DFT results

NaInO (C2/m) by optB86b-vdW → average volume per atom 17.6 Å³ per atom
RuHg7As8P8 (P1) by r2SCAN+rVV10 → average volume per atom 23.5 Å³ per atom
Nd4InSe3 (I4/mmm) by r²SCAN → average volume per atom 28.2 Å³ per atom
Ba17SrCr12S36 (C2) by HSE06 → average volume per atom 23.6 Å³ per atom
Na2AuAs (Cmcm) by r²SCAN → average volume per atom 22.3 Å³ per atom
Mn16GeSi15O48 (P1) by r2SCAN+U → average volume per atom 11.5 Å³ per atom
Ba8PbW16O51(TeO3)7 (Cm) by r²SCAN → average volume per atom 14.9 Å³ per atom
Cu2CdGeTeS3 (Cm) by r2SCAN+rVV10 → average volume per atom 21.5 Å³ per atom
HoZn16Hf7O32 (C2/m) by r2SCANh → average volume per atom 12.8 Å³ per atom
CrAsO4 (Pnma) by r2SCAN+rVV10 → average volume per atom 11.0 Å³ per atom
BaSnO3 (R-3) by r²SCAN → average volume per atom 16.2 Å³ per atom [measured: BaSnO3 (Pm-3m): volume = 13.87 Å³/atom (diffraction)]
Mg2GaPN4 (Pmn2_1) by r2SCAN+rVV10 → average volume per atom 10.9 Å³ per atom
Sc7Pt2Te2 (Imm2) by r2SCAN+rVV10 → average volume per atom 22.2 Å³ per atom
Nb2Cu (Fmmm) by r²SCAN → average volume per atom 15.9 Å³ per atom
BiNbO4 (Pnna) by HSE06 → average volume per atom 14.0 Å³ per atom [measured: volume = 13.83 Å³/atom (diffraction)]
YPaRh2 (P21/m) by r²SCAN → average volume per atom 21.4 Å³ per atom